DFT results

Q: What does r²SCAN give for the (100) surface of Al2BP2As (space group I-4m2) (9.1 Å film)?
A: The E$_{vac}$ − E$_{VBM}$ is 5.13 eV.

Experiment gives VPt3 (Pm-3m) a = 3.87 Å (diffraction).
Task: estimate the PBEsol result for Cu3Au-type VPt$_{3}$.
Answer: lattice constant a 3.868 angstrom, crystal density 18.25 g cm⁻³, mean distance to the closest neighbouring atom 2.735 angstrom and average distance from V to its 12 nearest neighbors 2.735 angstrom

Q: What does PET-OMat-S (machine-learned potential) give for Ag$_{2}$CuGa$_{2}$ (space group I4mm, tetragonal)?
A: The mean atomic volume is 16.4 A^3/atom.

Q: What does r²SCAN give for a neutral Sn-on-Ge antisite defect (site 1 of 2) in Sn$_{3}$Ge$_{2}$Si$_{3}$ (space group Pmm2, orthorhombic) (periodic cell with 32 atoms)?
A: The mean outward relaxation of the nearest neighbours around the defect is 0.127 angstrom and the largest atomic shift in the host crystal is 0.148 angstrom.

Task: estimate the HSE06 result for the (100) surface of PdAu$_{4}$In (space group C2/m, monoclinic) (thickness t = 8.7 Å).
Answer: calculated band gap 0.00 eV

Q: What does MS-B86bl give for the (001) surface of PtAg$_{2}$ (space group P2/m, monoclinic) (thickness t = 12.3 Å)?
A: The density of states within about 0.2 eV of the Fermi energy is 0.407 states/eV per atom.

Q: What does WC give for a neutral Sc-on-Ru antisite defect in Sc$_{3}$RuAl$_{2}$ (space group P4/mmm, tetragonal) (periodic cell with 24 atoms)?
A: The density of states within about 0.4 eV of the Fermi energy is 0.596 states/eV per atom.

Q: What does PBEsol give for the (010) surface of RuCuO4 (space group P21/c) (8.7 Å film)?
A: The surface energy is 0.77 J/m^2.

Q: What does HSE06 give for Tl substituting for In (site 1 of 2) in monoclinic InVO4 (space group C2/m) (1 in 4)?
A: The calculated largest energy gap near the Fermi level is 4.180 eV and the calculated HOMO-LUMO gap is 4.180 eV.

Q: What does CAM-B3LYP give for In$_{2}$Ga$_{2}$P$_{3}$As (space group P1, triclinic)?
A: The calculated largest energy gap near the Fermi level is 3.732 eV and the calculated HOMO-LUMO gap is 3.732 eV.

Task: estimate the HISS result for the (10$\bar{1}$1) surface of Mg$_{2}$ScPd$_{2}$ (space group P$\bar{3}$m1, trigonal) (thickness t = 12.7 Å) (remark: doubtful: it includes the strain energy of another functional's geometry).
Answer: surface energy 1.06 J/m^2

Q: What does PET-OMAD-S (machine-learned potential) give for TiIrAu (space group C2/m)?
A: The enthalpy of formation is -0.54 eV per atom.

Task: estimate the PBEsol result for Na substituting for Ca in Ca2PtAu (space group Fm-3m) (1 in 16).
Answer: ΔE$_{sub}$ 1.21 eV

Task: estimate the PBEsol result for a neutral Al-site vacancy in Fe$_{2}$GaAl (space group P4/mmm, tetragonal) (periodic cell with 32 atoms).
Answer: mean outward relaxation of the nearest neighbours around the defect -0.208 angstrom and largest atomic shift in the host crystal 0.209 angstrom

Task: estimate the PBEsol result for a neutral Sr vacancy (site 2 of 2) in Sr2Ag2PBi (space group P3m1) (24-atom cell, from the pure elements).
Answer: formation enthalpy 2.58 eV

Q: What does PBEsol give for a Mn atom occupying an Ir lattice site (4-fold site) in Sc$_{2}$VIr$_{5}$B$_{2}$ (space group P4/mbm, tetragonal) (substituted fraction x = 1/20) (remark: doubtful)?
A: The M$_{tot}$ per cell is 1.96 Bohr magnetons.